Computed values

CoB (space group Cmcm) by HISS => atomic volume 7.4 Å³/atom; vs experimental value: CoB (Pnma): volume = 7.86 Å³/atom (diffraction)
MgCuVO₄ (space group Cmcm, orthorhombic), substitutional Hf impurity at the vanadium site (Hf_{V}), 1/4 substitution by r²SCAN => calculated widest DOS gap near the Fermi level E_F 1.180 eV, calculated energy gap between occupied and unoccupied states 0.000 eV
Zr₂PdNi₃Al₂ (space group P3m1, trigonal), neutral Zr vacancy (V_{Zr}) (next to 6 Al, 7 Ni and 1 Pd), 32-atom supercell, referenced to the pure elements by LDA (remark: doubtful: it includes the strain energy of another functional's geometry) => E_form 4.91 eV
Hf₂Zn₂Ga (space group Cmmm, orthorhombic), (110) surface plane, 8.0 Å thick by GGA-PBEsol => work function φ 3.81 eV
V₅Ir (space group Cmmm, orthorhombic), (010) surface plane, 12.5 Å thick by r2SCAN+SOC => calculated E_g 0.00 eV
CdInPS (space group R3m, rhombohedral), (112̄0) surface plane, 6.2 Å thick by AM05 => CBM depth below vacuum 4.03 eV
La2Ir (space group P-3m1), (10-10) surface, 10.9 Å film by r2SCAN+SOC => work function φ 2.52 eV
Mg5VO6 (space group C2/m), neutral Mg vacancy (site 1 of 3), 36-atom cell by TASK => net spin magnetisation per cell 6.991 μB, largest on-site spin moment 2.352 μB
CaYPt4Sn2 (space group P-6m2), (11-20) surface, 6.8 Å film by HSE => work function φ 3.98 eV
HfZrIr₂Sb₂ (space group P4̄2m, tetragonal) by GGA-PBEsol => ΔH_f -0.66 eV per atom
CaLa₄Se₅ (space group I4/m, tetragonal), substitutional Te impurity at the Se site (Te_{Se}) (next to 1 Ca and 5 La), 1/15 substitution by N12 => electronic density of states near the Fermi level (within about 0.4 eV) 0.850 states/eV per atom
SrMg₂PtSi (space group I4mm, tetragonal) by GGA-PBEsol => elastic stiffness coefficient c33 109.0 GPa, elastic stiffness coefficient c44 30.21 GPa, ν (Hill average) 0.295, longitudinal sound speed in the polycrystalline material 4.354 km/s, shear sound speed (polycrystalline) 2.349 km/s, elastic Debye temperature θ_D 279.6 K